When the (110) face of NaPb in P4/mmm, #123 (9.5 Å thick) is calculated with PBE+SOC, the vacuum work function is 2.73 eV.

When the (001) face of NaTl in Fd-3m, #227 (13.4 Å thick) is calculated with PBE, the vacuum work function is 3.00 eV.

We ran PBE on the (11-20) face of AuCuSn2 in P-3m1, #164 (6.3 Å thick) and found that its vacuum work function is 4.25 eV.

When a (11-20) film of LiPt (about 8 Å thick, with Ag for the outermost Li) is calculated with PBE, the vacuum work function is 4.59 eV.

We ran r2SCAN on the (10-10) surface of ScCuSi in P-62m (11.0 Å film) and found that its vacuum work function is 3.14 eV.

We ran LDA on a thin (110)-oriented layer of GaNi2Zn (≈8 Å thick, Ga → Pb substitution at the outermost Ga sites) and found that its vacuum work function is 4.32 eV.

When In_Cd in a sheet of CdCl2 (25% In doping) is calculated with PBEsol+D3 (remark: doubtful), the vacuum work function is 5.23 eV.

We ran PBEsol on the (100) face of CaCo2P2 in I4/mmm, #139 (7.6 Å thick) and found that its vacuum work function is 4.16 eV.

When the (110) face of HgY in Pm-3m, #221 (10.4 Å thick) is calculated with PBEsol, the vacuum work function is 3.62 eV.

We ran PBE on the (100) surface of D023 ZrAl3 in I4/mmm (8.0 Å film) and found that its vacuum work function is 4.24 eV. Measurements on ZrAl3 (phase not stated) find a work function of 3.31 eV (1400 K, approximate).

When a 2D sheet of 1T-S2Ta (3 layers thick) is calculated with PBE+D3(BJ), the vacuum work function is 5.08 eV. In the lab, S2Ta (P-3m1) shows a work function of 5.2 eV.

When the (010) face of ordered Mo0.75W0.25Si2 in Immm, #71 (7.8 Å thick) is calculated with r2SCAN+rVV10, the vacuum work function is 4.64 eV.

We ran r2SCAN+D3(BJ) on the (10-10) surface of SiC in P63/mmc (12.4 Å film) and found that its vacuum work function is 6.08 eV. Measurements on SiC (phase not stated) find a work function of 3.5 eV (thermionic emission).

When the (010) face of CoFe2 in Fmmm, #69 (4.0 Å thick) is calculated with PBEsol, the vacuum work function is 4.90 eV.

We ran PBEsol on the (10-10) face of NiPdSi in P-62m, #189 (10.7 Å thick) and found that its vacuum work function is 4.67 eV.

When the (001) face of PtSiZr in Pnma, #62 (18.8 Å thick) is calculated with PW91, the vacuum work function is 3.93 eV.